DFT results

monoclinic V$_6$O$_{13}$ (C2/m, #12) | vdW-DF-cx | cell length a: 11.827 Å | length of lattice vector b: 3.669 Å | unit cell dimension c: 10.075 Å | ∠(a, c): 100.71 degrees; vs lab value: a = 11.922, b = 3.68, c = 10.138 Å (on the paper's own axes)
orthorhombic CaSnO$_3$ | LAK | cell length a: 5.726 Å | length of lattice vector b: 7.954 Å | unit cell dimension c: 5.553 Å; vs lab value: a = 3.92 Å (perovskite, cubic or pseudocubic perovskite cell, on the paper's own axes)
dioptase (CuSiO$_3$·H$_2$O) | rev-vdW-DF2 | cell length a: 14.663 Å | unit cell dimension c: 7.798 Å; vs lab value: a = 14.61, c = 7.8 Å (dioptase (phenacite type), 298 K, X-ray diffraction)
orthorhombic AgCd$_2$GaS$_4$ (Pmn2$_1$, #31) | optB86b-vdW | cell length a: 8.157 Å | length of lattice vector b: 6.925 Å | unit cell dimension c: 6.639 Å; vs lab value: a = 8.139, b = 6.939, c = 6.601 Å (on the paper's own axes)
Hf3Ge2 (P4/mbm) | GGA-PBEsol | cell length a: 7.078 Å | unit cell dimension c: 3.657 Å; vs lab value: a = 7.06, c = 3.72 Å (U3Si2 type)
rock-salt AgBr (Fm-3m) | B3LYP | cell length a: 5.966 Å; vs lab value: a = 5.77 Å (sodium chloride structure, 298 K)
orthorhombic Ba$_3$Gd$_2$P$_4$S$_{16}$ (Pbcn, #60) | GGA-PBE | cell length a: 19.435 Å | length of lattice vector b: 10.454 Å | unit cell dimension c: 12.850 Å; vs lab value: a = 19.127, b = 10.28, c = 12.648 Å (293 K, diffraction, on the paper's own axes)
tetragonal Cd$_{12}$Ge$_{17}$B$_8$O$_{58}$ (P-4, #81) | B3LYP | cell length a: 15.131 Å | unit cell dimension c: 4.755 Å; vs lab value: a = 14.928, c = 4.697 Å (293 K, diffraction)
orthorhombic ZnSiN$_2$ (Pna2$_1$, #33) | PBE+D3 | cell length a: 5.240 Å | length of lattice vector b: 6.255 Å | unit cell dimension c: 5.034 Å; vs lab value: a = 5.246, b = 6.28, c = 5.022 Å (powder XRD, on the paper's own axes)
tetragonal Ta$_5$Ge$_3$ (I4/mcm, #140) | GGA-PBE | cell length a: 6.667 Å | unit cell dimension c: 12.101 Å; vs lab value: a = 6.6, c = 12.01 Å (α, tetragonal)
hexagonal Laves phase LaOs$_2$ | vdW-DF3-opt2 | cell length a: 5.345 Å | unit cell dimension c: 9.222 Å; vs lab value: a = 5.419, c = 9.083 Å (MgZn2 type (C14))
monoclinic NiP$_2$ | B3LYP | cell length a: 6.728 Å | length of lattice vector b: 5.619 Å | unit cell dimension c: 5.662 Å | ∠(a, c): 118.76 degrees; vs lab value: a = 6.374, b = 5.616, c = 5.629 Å (single crystal, 100 K, single-crystal X-ray diffraction, on the paper's own axes)
L12 TmIn$_3$ | revTPSS | cell length a: 4.521 Å; vs lab value: a = 4.455 Å (diffraction)
orthorhombic PbVO$_3$Cl (Pnma, #62) | RPBE (remark: it relaxed far from the starting structure) | cell length a: 12.217 Å | length of lattice vector b: 5.360 Å | unit cell dimension c: 8.435 Å; vs lab value: a = 10.03, b = 5.273, c = 7.173 Å (295 K, powder X-ray diffraction, on the paper's own axes)
alpha-Sm (R-3m) | revPBE+D3 | cell length a: 3.589 Å | unit cell dimension c: 25.857 Å; vs lab value: a = 3.629, c = 26.207 Å (rhombohedral, ABABCBCAC stacking, 298 K, hexagonal axes)
rocksalt CaTe | rVV10 | cell length a: 6.403 Å; vs lab value: a = 6.356 Å (NaCl type, 298 K)
ZnTe | vdW-DF2 | cell length a: 6.364 Å; vs lab value: a = 6.104 Å (sphalerite)
rock-salt CaS (Fm-3m) | PBE0 | cell length a: 5.696 Å; vs lab value: a = 5.69 Å (powder, X-ray diffraction)
half-Heusler HfPdSn (F-43m, #216) | GGA-PBE | cell length a: 6.359 Å; vs lab value: a = 6.299 Å (diffraction)
chalcopyrite CuAlS$_2$ | revTPSS | cell length a: 5.297 Å | unit cell dimension c: 10.492 Å; vs lab value: a = 5.336, c = 10.444 Å (chalcopyrite)
tetragonal NbIr (P4/mmm, #123) | PBE+D3 | cell length a: 2.842 Å | unit cell dimension c: 3.860 Å; vs lab value: a = 2.85, c = 3.861 Å (diffraction)
orthorhombic Ba$_5$In$_4$Te$_4$S$_7$ (Imm2, #44) | HSE | cell length a: 4.393 Å | length of lattice vector b: 39.459 Å | unit cell dimension c: 7.428 Å; vs lab value: a = 4.376, b = 39.11, c = 7.345 Å (293 K, diffraction, on the paper's own axes)
tetragonal CoGa$_3$ (P4$_2$/mnm, #136) | HSE06+D3 | cell length a: 6.115 Å | unit cell dimension c: 6.242 Å; vs lab value: a = 6.237, c = 6.435 Å (diffraction)
orthorhombic YAu$_3$ (Pmmn, #59) | r²SCAN0 | cell length a: 4.989 Å | length of lattice vector b: 6.244 Å | unit cell dimension c: 5.071 Å
Cs2AgBiBr6 (Fm-3m) | BLYP | cell length a: 11.771 Å; vs lab value: a = 11.271 Å
hcp Tb | revTPSS | cell length a: 3.574 Å | unit cell dimension c: 5.597 Å; vs lab value: a = 3.6, c = 5.69 Å (hexagonal)
Heusler Fe$_2$VSn | GGA-PBEsol | cell length a: 5.926 Å; vs lab value: a = 5.959 Å (diffraction)
C14 ScFe$_2$ (P6$_3$/mmc, #194) | vdW-DF2 | cell length a: 4.996 Å | unit cell dimension c: 8.190 Å; vs lab value: a = 4.974, c = 8.135 Å (300 K, powder XRD)
monoclinic CaAl$_4$O$_7$ (C2/c, #15) | r²SCAN+rVV10 | cell length a: 12.818 Å | length of lattice vector b: 8.855 Å | unit cell dimension c: 5.438 Å | ∠(a, c): 106.47 degrees; vs lab value: a = 12.894, b = 8.89, c = 5.449 Å (powder, X-ray diffraction, on the paper's own axes)
monoclinic BaGa$_2$Ge$_2$O$_8$ (P2$_1$/c, #14) | GGA-PBEsol | cell length a: 8.745 Å | length of lattice vector b: 9.942 Å | unit cell dimension c: 9.387 Å | ∠(a, c): 90.38 degrees
monoclinic K$_2$SiO$_3$ (P2$_1$/c, #14) | r²SCAN+rVV10 | cell length a: 6.233 Å | length of lattice vector b: 12.652 Å | unit cell dimension c: 15.663 Å | ∠(a, c): 107.47 degrees
defect chalcopyrite ZnIn$_2$Te$_4$ | r²SCAN | cell length a: 6.210 Å | unit cell dimension c: 12.465 Å; vs lab value: a = 6.122, c = 12.24 Å (defect chalcopyrite, 298 K)